1. Zn₂SSe (space group Pmn2₁), -0.8% (010) biaxial strain: Stillinger-Weber (force field) volume 21 Å³/atom
2. LiCAF (LiCAF): DFT-PBE volume 12 Å³/atom [measured: volume 11.57 Å³/atom (diffraction)]
3. HfW₂TiO₈ (space group P2/m), +2.4% (001) biaxial strain: DFT-PBEsol volume 11 Å³/atom
4. lanthanum ditelluride (LaTe₂) (space group Pmmn): PBE+D3(BJ) volume 31 Å³/atom [measured: LaTe2 (P4/nmm): volume 31.74 Å³/atom (diffraction)]
5. Sr₃ZrTi₂O₉ (space group P-3m1), +1.5% [0001] uniaxial strain: DFT (LDA) volume 12 Å³/atom
6. AuCoIn (space group P6₃/mmc): DFT-PBEsol volume 16 Å³/atom
7. Sr₂PbSn₃O₉ (space group P4/mmm), external pressure of 4.5 GPa: DFT-PBE volume 14 Å³/atom
8. ScH₂F (space group P4/mmm): DFT-PBEsol volume 15 Å³/atom